Calculated properties

| crystal | space group | case | method | remark | result | experiment |
|---|---|---|---|---|---|---|
| LaGaTe2 | R-3m | - | HSE06+D3 | - | calculated smallest direct gap 1.85 eV; calculated band gap in the presence of spin-orbit coupling 0.72 eV; ρ_calc 5.68 g/cm³; formation energy with respect to competing phases 159 meV atom⁻¹ | - |
| rubidium tetracyanoplatinate | Imma | - | DD-r2SCANH with spin-orbit coupling | - | DD-r²SCANH direct–fundamental gap difference E_g,dir − E_g 0.00 eV | - |
| terbium titanate | Fd-3m | - | hybrid DFT (HSE06) | 4f levels left out | calculated bandgap energy 4.5 eV | - |
| Ge8Si15CS48 | P1 | - | r2SCANh | - | calculated band gap in the presence of spin-orbit coupling 2.68 eV; ρ_calc 2.62 g/cm³; formation energy with respect to competing phases 98 meV atom⁻¹ | - |
| CuGa2AsTe2 | I-4m2 | - | HSE06 with spin-orbit coupling where it matters, averaged at 300 K, over all directions | - | avg. m_h* at the HSE06 level 0.36 mₑ | - |
| Cu24Ta8OSe31 | R3m | - | r2SCANh | - | total magnetic moment per atom 0.0 μB/atom | - |
| gamma-molybdenum monocarbide | - | (20-21)-oriented surface | DFT (r2SCAN) | - | specific surface energy 3.4 J m-2 | - |
| La4PdCu3 | Pmm2 | - | DFT (r2SCAN) | the magnetic order is undecided | total magnetic moment per atom 0.0 μB/atom | - |
| CeFeCo | Imma | - | DFT (r2SCAN) | - | ρ_calc 8.85 g/cm³; formation energy with respect to competing phases 127 meV atom⁻¹; atomisation energy per atom 4.48 eV/atom; electronic density of states at the Fermi level N(E_F) 1.03 per eV per atom | - |
| Cs2Sn(NH2)6 | P-3 | - | hybrid DFT (HSE06) | - | calculated bandgap energy 4.2 eV | - |
| ordered MgTe0.25Se0.5S0.25 | Pmn21 | - | DFT (r2SCAN) | - | heat of formation -1.4 eV/atom | - |
| Ga3O3N | R-3m | - | hybrid DFT (HSE06) | - | volume per atom 10 Å^3/atom | - |
| Ca8Y7Bi8SnSe32 | C2/m | - | HSEsol | - | volume per atom 28 Å^3/atom | - |
| Li2MgSiSe4 | Pmn21 | - | r2SCAN+rVV10 | - | Wulff-shape surface energy Σγ_hkl A_hkl/ΣA_hkl 0.45 J m-2; energy of formation for a particle 5 nanometres in size -1.034 eV/atom | - |
| ordered In0.75Al0.25As | I-42m | (1 0 1)-oriented surface | DFT (r2SCAN) | - | specific surface energy 0.8 J m-2 | - |
| gamma-tantalum oxynitride | - | - | r2SCANh | - | volume per atom 13 Å^3/atom | volume 13.51 Å³/atom (diffraction) |
| SrAg2Au | I4/mmm | - | DFT (PBEsol) | - | total magnetic moment per atom 0.0 μB/atom | - |
| Sr2Cu(PO4)2 | C2/m | (0 0 1)-oriented surface | DFT (r2SCAN) | - | ionization energy 6.1 eV | - |
| Y3Al4 | Immm | - | DFT (r2SCAN) | the magnetic order is undecided | largest atom-resolved magnetic moment 0.19 μ_B; magnetic polarization J 0.07 T; magnitude of the spin polarisation P at the Fermi energy 22 %; magnetic energy difference ΔE = E_other − E_FM (lowest-energy other order) 0.0 meV per magnetic atom | - |
| LiRh2Si2 | P4/mbm | - | DFT (PBEsol) | - | total magnetic moment per atom 0.0 μB/atom | - |
| CaZnO2 | Pnma | - | DFT (r2SCAN) | - | compression modulus 109 GPa | - |
| Al2GeSe | I-42d | - | r2SCAN+rVV10 | - | total magnetic moment per atom 0.0 μB/atom | - |
| BaIr2Sn2 | P4/nmm | - | r2SCAN+rVV10 | - | volume per atom 23 Å^3/atom | - |
| K2NaFeO3 | Cmme | (111) surface | DFT (r2SCAN) | - | ionization energy 2.2 eV | - |